DFT results

Compound	Space group	System	Theory	Remark	Result	expt.
AmCl3	P63/m	-	PBEsol+SOC	-	total magnetic moment per atom 1.41 Bohr magnetons per atom	-
InGa6As7	R3	-	GFN1-xTB (tight binding)	-	cell volume per atom 24.1 A^3/atom	-
ScFe2CoC	P4/mmm	-	SevenNet-l3i5 (machine-learned potential)	without LO-TO splitting	top zone-centre optical mode 498 1/cm	-
CsAuHgO2	Cmme	-	PBEsol	doubtful	mean clamped-ion dielectric constant 5.493; direction-averaged n(0) 2.344	-
MnIrPt6	I4/mmm	(001) in-plane biaxial strain of +1.2%	r²SCAN	-	total magnetic moment per atom 0.00 Bohr magnetons per atom	-
Ga2TeS	P-3m1	P-3m1 order with 17% unlike pairs	HSE06+D3	-	mass per unit volume 4.724 g cm⁻³; mean nearest-neighbor separation 2.462 Å; unit-cell parameter a 3.838 Å; c lattice constant 32.97 Å	-
LaPt2Ni	P4/mmm	-	r²SCAN	-	K_0 142 GPa	-
Ge2H4O2SSe	Pc	external pressure of 3 GPa	GAM	-	average electron effective mass 0.68 m_0	-
HfSn4Se7Te3	P3m1	-	rev-vdW-DF2	-	computed band gap 0.00 eV	-
HfZrCdC	Amm2	shear strain of +2.25% between the [100] and [010] directions	PBEsol	-	N(E) within ~0.2 eV of E_F 0.376 states/eV per atom; elastic strain energy 2.541 meV atom⁻¹; shearing stress 2.177 GPa	-
MgBe3Te4	P-43m	-	r²SCAN	-	average electron effective mass 0.42 m_0	-
BaScB2O6	R-3	-1% uniaxial strain along [1-100]	SevenNet-0 (machine-learned potential)	-	elastic strain energy 0.388 meV atom⁻¹; uniaxial stress (tension positive) -0.886 GPa	-
Sn2VMo2S10	P-3m1	-	HSE06	doubtful: it includes the strain energy of another functional's geometry	E_form -0.49 eV per atom	-
CClN	I4mm	external pressure of 4.5 GPa	rVV10	-	cell volume per atom 17.4 A^3/atom	CClN (Pmmn) at ambient pressure: volume 21.63 Å³/atom (diffraction)
Ni3In	P63/mmc	-	PBEsol	-	second-order elastic constant C13 121.4 GPa; second-order elastic constant C33 317.7 GPa; second-order elastic constant C44 61.08 GPa; maximum site-projected spin moment 0.180 μ_B; Poisson's ratio ν_H in the Hill approximation 0.338; isotropic aggregate V_P 5.192 km s⁻¹	-
La2Ru2SnSi	P4mm	-	PET-OMat-S (machine-learned potential)	-	E_form -0.63 eV per atom	-